Computed values

[LDA] L12 Co3W: theoretical bandgap = 0.00 eV
[HSE06@PBE] orthorhombic ZnCdSeTe (Pmm2), under biaxial strain of +2% in the (001) plane, other dimensions fixed: theoretical smallest direct gap = 1.426 eV
[revTPSS] monoclinic NiPdCo2Ge4 (Pm), under uniaxial strain of +2% in the [010] direction: DOS within ~0.2 eV of EF = 0.270 states/eV per atom
[PBE+D3] α-lithium metaaluminate (R-3m), at 6 gigapascals: volume = 7.8 Å^3/atom [measured: LiAlO2 (P41212) at ambient pressure: volume = 10.43 Å³/atom (345 K, diffraction)]
[BLYP] SiAl7 (P4/mmm): minimum optical phonon frequency ω_min at the Γ point (imaginary modes negative) = -64.89 cm-1
[B3LYP] rhombohedral AlGaO3 (R3m), ε_biax = +2% in the (0001) plane: theoretical bandgap = 4.48 eV [measured: AlGaO3 (alloy, R-3c): band gap = 6.45 eV (film, XPS energy-loss onset)]
[r2SCAN] monoclinic ZnN4H8Br2 (C2/m): volume = 10.3 Å^3/atom
[PBE] cubic osmium(VI) oxide (OsO3) (Pm-3m) (remark: doubtful): DOS within ~0.2 eV of EF = 0.395 states/eV per atom
[PBE] trigonal Nb3LaSrLiO9 (P3m1): DOS within ~0.4 eV of EF = 0.267 states/eV per atom
[LAK] orthorhombic TiHfGe2 (Cmmm), ε_biax = +2.25% in the (100) plane: DOS within ~0.2 eV of EF = 0.421 states/eV per atom
[PBE] monoclinic MoWO6 (P21), under uniaxial strain of +3% in the [010] direction: E(ε) − E(0) = 2.741 meV/atom, applied uniaxial stress (σ > 0 for tension) = 2.127 GPa
[r2SCAN] Tl2CsScF6 (I4/m): average electron effective mass = 0.54 m_e
[PET-OMat-S+D3(BJ) (machine-learned potential)] α-gallium orthophosphate (P3121), under biaxial strain of +3.6% in the (0001) plane, other dimensions fixed: E(ε) − E(0) = 8.337 meV/atom, average in-plane stress (tensile positive) = 2.693 GPa
[rev-vdW-DF2] BN (Fmm2), -1% uniaxial strain along [001]: volume = 8.9 Å^3/atom [measured: unstrained BN (F-43m): volume = 5.91 Å³/atom (diffraction)]
[PBEsol] trigonal ZnCdO2 (P3m1): density ρ = 6.242 g/cm3, average nearest-neighbour interatomic distance = 2.040 Å, a-axis length = 3.385 Å, unit-cell parameter c = 11.25 Å, average distance from the Cd site to its 4 nearest neighbors = 2.168 Å
[revTPSS] cubic perovskite lead zirconium oxide (remark: doubtful: it includes the strain energy of another functional's geometry): ΔEf = -2.46 eV per atom
[PBEsol] trigonal GeSi15 (P3m1) (remark: doubtful: the gap is so narrow that the bands may be inverted): direction-averaged hole mass mh (harmonic mean) = 0.248 m_e
[SevenNet-0+D3(BJ) (machine-learned potential)] monoclinic BST 50/50 (BaSrTi2O6) (Cm), under uniaxial strain of -1% in the [010] direction: E(ε) − E(0) = 0.818 meV/atom, applied uniaxial stress (σ > 0 for tension) = -2.067 GPa
[GFN1-xTB (tight binding)] GeSi5 (Imm2), at 4 GPa (remark: without LO-TO splitting): maximum zone-center phonon frequency (no LO-TO splitting) = 475 cm-1
[PBE] AlN (F-43m): density ρ = 3.196 g/cm3, average nearest-neighbour interatomic distance = 1.905 Å, a-axis length = 4.400 Å, average distance from the N site to its 4 nearest neighbors = 1.905 Å [measured: a = 4.38 Å (zincblende, metastable polytype); AlN (point group 6mm, P63mc): density = 3.26 g/cm³]
[PBEsol] HfS2, sheet: theoretical bandgap = 1.11 eV
[PBEsol] rhombohedral Cu3InO2 (R-3m): density ρ = 6.080 g/cm3, average nearest-neighbour interatomic distance = 1.946 Å, a-axis length = 5.705 Å, unit-cell parameter c = 9.809 Å, average distance from the In site to its 2 nearest neighbors = 2.426 Å
[rigid-ion Morse (force field)] monoclinic SnSiO4 (P2), ε_biax = +2% in the (001) plane: volume = 16.7 Å^3/atom
[MACE-MPA-0 (machine-learned potential)] monoclinic NaTlH2O2 (Pm) (remark: doubtful: it relaxed to a cell whose proportions differ from the given one's by over 8%): ΔEf = -1.18 eV per atom
[PBE+D3(BJ)-ATM] As2O3 (P-3m1): volume = 11.7 Å^3/atom [measured: As2O3 (P21/c): volume = 16.25 Å³/atom (100 K, diffraction)]
[r2SCAN] monoclinic WTiO5 (Pm), at 5 gigapascals: a-axis length = 6.099 Å, lattice parameter b = 3.685 Å, unit-cell parameter c = 7.227 Å, density ρ = 6.379 g/cm3, average nearest-neighbour interatomic distance = 1.852 Å
[HSE06] rhombohedral Al2BiScO6 (R3): theoretical bandgap = 4.13 eV
[LDA] cubic InMg (Pm-3m): volume = 21.8 Å^3/atom [measured: InMg (P4/mmm): volume = 23.03 Å³/atom (diffraction)]
[PBE0@PBE] rhombohedral Pb2TlCsF6 (R3): theoretical bandgap = 5.27 eV
[r2SCAN+D4] monoclinic Zn4MgO5 (C2/m), under uniaxial strain of +2.25% in the [001] direction: average electron effective mass = 0.25 m_e
[r2SCAN] rhombohedral calcium acetylide (CaC2) (R-3m): ΔEf = -0.16 eV per atom [measured: CaC2 (I4/mmm): formation enthalpy = -62.7 kJ/mol (298 K)]
[PBEsol] monoclinic Nb3Ta2HfC6 (Cm), ε_biax = -1.5% in the (100) plane: a-axis length = 16.55 Å, lattice parameter b = 3.112 Å, unit-cell parameter c = 5.393 Å, density ρ = 11.26 g/cm3, average nearest-neighbour interatomic distance = 2.208 Å, shortest Ta–neighbor distance in the first coordination shell = 2.198 Å